PET-OMAD-S (machine-learned potential) gives intermetallic TaW3 (R-3m, #166) a cell volume per atom of 16.6 Å^3/atom.

DFT (r2SCAN) predicts that HfNb3O8 (Immm) (+1.2% biaxial strain in the (010) plane) has a cell volume per atom of 12.2 Å^3/atom.

PET-OMat-S (machine-learned potential) predicts that Al2Ga2N3P (Pm, #6) has a cell volume per atom of 13.3 Å^3/atom.

DFT (PBEsol) predicts that lead zirconium oxide (PbZrO3) (Amm2, #38) (at p = 3 GPa) has a cell volume per atom of 14.2 Å^3/atom. Experimentally, PbZrO3 (Amm2) at ambient pressure has a volume of 14.36 Å³/atom (diffraction).